{"compound": "HgZn4Se4Te", "space_group": "Imm2", "method": "PBEsol", "G_VRH [GPa]": 23.53, "Young's modulus (Voigt–Reuss–Hill average) [GPa]": 62.29, "VRH Poisson's ratio": 0.324, "isotropic aggregate V_P [km/s]": 3.841, "transverse acoustic velocity v_T in polycrystalline form [km/s]": 1.961}
{"compound": "CsH2N", "space_group": "P1", "method": "LDA", "average ε_∞": 2.926, "n_∞ (orientational average)": 1.711}
{"compound": "Pb4CdTe5", "space_group": "I4/m", "method": "GFN1-xTB (tight binding)", "elastic constant C44 [GPa]": 12.34, "VRH Poisson's ratio": 0.312, "isotropic aggregate V_P [km/s]": 3.666, "transverse acoustic velocity v_T in polycrystalline form [km/s]": 1.916, "θ_D from the mean sound velocity [K]": 205.4}
{"compound": "GaAl3N4", "space_group": "Cm", "method": "r2SCAN", "bulk modulus B [GPa]": 209}
{"compound": "VTaGe4", "space_group": "C2/m", "system": "at 20 GPa", "method": "HSE12s", "remark": "without LO-TO splitting", "highest phonon wavenumber at q = 0 (without LO–TO splitting) [cm⁻¹]": 319}
{"compound": "LuAlTa2O8", "space_group": "P2/m", "system": "on the lattice of ScAlTa2O8", "method": "PBEsol", "computed bandgap [eV]": 2.36}
{"compound": "LaH2I", "space_group": "P-3m1", "method": "PET-MAD-S 1.6+D3(BJ) (machine-learned potential)", "volume [A^3/atom]": 20.8}
{"compound": "Zr3S2Se4", "space_group": "P-3m1", "system": "under biaxial strain of -2% in the (0001) plane", "method": "SCAN+rVV10", "computed direct gap E_g,dir [eV]": 0.886}
{"compound": "NbSi2", "space_group": "Cmcm", "measured": "NbSi2 (P6222): volume = 14.60 Å³/atom (diffraction)", "method": "PET-OMat-S (machine-learned potential)", "volume [A^3/atom]": 15.1}
{"compound": "Sn3GeSe4", "space_group": "Pm", "method": "HSE06", "computed direct gap E_g,dir [eV]": 1.438}
{"compound": "CaAuZn2Sn", "space_group": "I4mm", "method": "HSE06", "bulk modulus B [GPa]": 62}
{"compound": "AgAsSe", "space_group": "P-3m1", "system": "cell parameters taken from CuAsSe", "method": "r2SCAN", "density of states within about 0.2 eV of the Fermi energy [states/eV per atom]": 0.339, "free-carrier plasma energy averaged over all directions [eV]": 3.377, "intraband plasma energy for polarisation parallel to the basal plane [eV]": 3.837, "c-axis Drude plasma frequency [eV]": 2.180, "directionally averaged resistivity–mean free path product [10⁻¹⁶ Ω m²]": 23.23, "resistivity–mean free path product in the basal plane [10⁻¹⁶ Ω m²]": 18.48}
{"compound": "BaCa4Cd", "space_group": "P4/mmm", "method": "r2SCAN", "volume [A^3/atom]": 41.1}
{"compound": "BaCaIn2Al2Te8", "space_group": "P422", "method": "HSE06", "computed bandgap [eV]": 1.47}
{"compound": "GaAl3P2Sb2", "space_group": "P-4m2", "system": "-1% [001] uniaxial strain", "method": "MS-B86bl", "energy relative to the unstrained structure [meV atom⁻¹]": 0.565, "uniaxial stress σ (positive in tension) [GPa]": -0.684}
{"compound": "HfTaIn4", "space_group": "P4/mmm", "system": "+2% biaxial strain in the (001) plane, other dimensions held", "method": "PBEsol", "density of states within about 0.2 eV of the Fermi energy [states/eV per atom]": 0.509, "energy relative to the unstrained structure [meV atom⁻¹]": 10.99, "average in-plane stress (tensile positive) [GPa]": 3.821}
{"compound": "CaZrPd2", "space_group": "P4/mmm", "method": "PBEsol", "remark": "without LO-TO splitting", "highest phonon wavenumber at q = 0 (without LO–TO splitting) [cm⁻¹]": 209}
{"compound": "baddeleyite-type TaNO", "system": "under biaxial strain of +1% in the (001) plane", "measured": "unstrained TaNO (P21/c): highest zone-centre phonon = 835 cm⁻¹ (powder, Raman at ambient conditions)", "method": "r2SCAN", "remark": "without LO-TO splitting", "highest phonon wavenumber at q = 0 (without LO–TO splitting) [cm⁻¹]": 826}
{"compound": "Sc3InN4", "space_group": "Cmmm", "method": "MS1", "volume [A^3/atom]": 11.9}
{"compound": "Cs2NaLuCl6 double perovskite", "method": "PBEsol", "computed bandgap [eV]": 5.36}
{"compound": "MgCd3Te4", "space_group": "P3m1", "system": "+2% [1-100] uniaxial strain", "method": "HSE06", "minimum optical phonon frequency ω_min at the Γ point (imaginary modes negative) [cm⁻¹]": 25.07}
{"compound": "GeBi4STe6", "space_group": "P-3m1", "method": "r2SCAN+rVV10", "E_f [eV per atom]": -0.26}
{"compound": "ZrTi2Ni3Si3", "space_group": "P3m1", "system": "+1.5% biaxial strain in the (0001) plane", "method": "MACE-MPA-0 (machine-learned potential)", "volume [A^3/atom]": 15.4}
{"compound": "Cd4Zn2Se2Te3S", "space_group": "P1", "system": "+1% biaxial strain in the (100) plane", "method": "HSE06", "computed bandgap [eV]": 1.61}